## S1 Se1 Sn1 (P4/mbm, no. 127), keeping the PbSeS lattice
HSE06 hybrid DFT results
calculated band gap: 0.00 eV
observed: S1 Se1 Sn1 (alloy, P-3m1): band gap = 1.59 eV (nanostructure, diffuse reflectance)

## Cd2 Fe3 Ge1 (R-3m, no. 166)
MS0 results
density of states within about 0.2 eV of the Fermi level: 0.585 states/eV per atom
spin polarisation near the Fermi level: -33.60 %
largest spin moment on one atom: 2.304 μB

## Ge2 Li2 Se3 (C2/m, no. 12)
PET-MAD-S 1.6 (machine-learned potential) results
lowest optical phonon at the zone centre (negative if imaginary): -77.91 cm⁻¹

## Al1 Co1 Mg2 (P6_3/mmc, no. 194)
OFR2 results
volume: 16.2 Å³/atom

## CaSc2SiO6 (Cc)
rigid-ion Morse (force field) results
remark: without LO-TO splitting
top optical phonon: 901 cm-1

## Fe4IrNiSi2 (P-4m2)
TM results
net moment: 1.21 μB/atom

## Co1 Pt2 Sc3 (P4/mmm, no. 123)
DFT-LDA results
density of states within about 0.2 eV of the Fermi level: 0.647 states/eV per atom
spin polarisation near the Fermi level: -4.16 %
largest spin moment on one atom: 0.216 μB

## La2 Nb2 O9 Sr1 (I4/mmm, no. 139)
MACE-MPA-0 (machine-learned potential) results
remark: without LO-TO splitting
top optical phonon: 782 cm-1

## NbC (P-6m2), +1.6% uniaxial strain along [0001]
HSE06 hybrid DFT results
density of states within about 0.2 eV of the Fermi level: 0.606 states/eV per atom

## Ca2Ag2ZrSe4S (Cm)
SevenNet-0 (machine-learned potential) results
volume: 23.9 Å³/atom

## Al2 N8 Sc3 Y3 (R3m, no. 160), [1-100] axis strained uniaxially by +0.75%
r2SCAN meta-GGA results
energy relative to the unstrained cell: 0.555 meV/atom
uniaxial stress, positive in tension: 1.989 GPa

## Ag5Cu3 (P2/m)
MACE-MPA-0 (machine-learned potential) results
shear modulus (Hill average): 26.81 GPa
Young's modulus (Hill average): 73.41 GPa
Poisson's ratio (Hill average): 0.369
longitudinal speed of sound in a polycrystal: 3.674 km/s
transverse speed of sound in a polycrystal: 1.675 km/s
elastic Debye temperature: 223.7 K

## Dy1 Ga4 In1 Ir1 (P4/mmm, no. 123)
DFT (PBEsol) results
net moment: 0.66 μB/atom

## VSnO2 (R-3m)
DFT (PBEsol) results
energy of formation: -1.72 eV/atom

## Cr1 Ir3 Ru2 (Amm2, no. 38), [010] axis strained uniaxially by -1.5%
vdW-DF-cx results
density of states within about 0.2 eV of the Fermi level: 0.761 states/eV per atom

## Cs2MnI6 (Fm-3m)
r2SCAN meta-GGA results
largest spin moment on one atom: 3.745 μB

## Heusler NbRu2Al
MGGAC results
density of states within about 0.4 eV of the Fermi level: 0.069 states/eV per atom

## stannite Ag2CoSnS4
DFT (PBEsol) results
density of states within about 0.2 eV of the Fermi level: 0.447 states/eV per atom
spin polarisation near the Fermi level: -60.92 %
largest spin moment on one atom: 1.932 μB

## Al7 As2 P1 Sb4 (R3m, no. 160), keeping the Ga7PAs2Sb4 lattice
GW (G0W0 from r2SCAN) results
calculated band gap: 1.38 eV

## Al1 Ni1 Ru1 (P3m1, no. 156)
r2SCAN meta-GGA results
remark: doubtful
volume: 13.0 Å³/atom

## TaZrW2C3 (R3m)
v2-sregTM results
density of states within about 0.2 eV of the Fermi level: 0.421 states/eV per atom

## C4H7I2NTe2 (Cc), +3.6% uniaxial strain along [001], other dimensions held
r2SCAN meta-GGA results
remark: doubtful
mean electron mass: 2.95 m_e

## C20H18 (C2, no. 5)
rVV10 results
mean electron mass: 3.16 m_e

## ordered Al2Sn0.5Si0.5Te (I-4, no. 82)
DFT (PBEsol) results
volume: 28.0 Å³/atom

## C5 Si2 Ti1 V2 (P3m1, no. 156), (0001) biaxial strain, ε = +0.5%
r2SCAN meta-GGA results
remark: doubtful: the average over energy may be far from the value at the Fermi level itself, and can even change the other way
density of states within about 0.2 eV of the Fermi level: 0.410 states/eV per atom

## ordered Sn0.4Si0.2Ge0.4 (R3m, no. 160)
HSE06 hybrid DFT results
remark: doubtful: it includes the strain energy of another functional's geometry
energy of formation: 0.12 eV/atom

## Ag2 Se1 Si1 Te2 (Cmc2_1, no. 36), (100) biaxial strain, ε = +1.6%
r2SCAN meta-GGA results
mean electron mass: 0.12 m_e

## AsSe2 (C2/m)
HSE06+D3 results
volume: 25.8 Å³/atom

## BaPdO3 (P63mc)
HSE06 hybrid DFT results
calculated band gap: 3.48 eV

## As1 B1 Ba1 Ir2 (I4mm, no. 107)
sX-LDA results
density of states within about 0.2 eV of the Fermi level: 0.252 states/eV per atom

## C4H8N10O8 (P-1, no. 2), under an applied pressure of 3 GPa
DFT-LDA results
remark: doubtful
mean electron mass: 4.07 m_e

## Al2 Lu1 O6 Y1 (P-3m1, no. 164), [1-100] axis strained uniaxially by +2%
DD-r2SCANH results
calculated band gap: 6.46 eV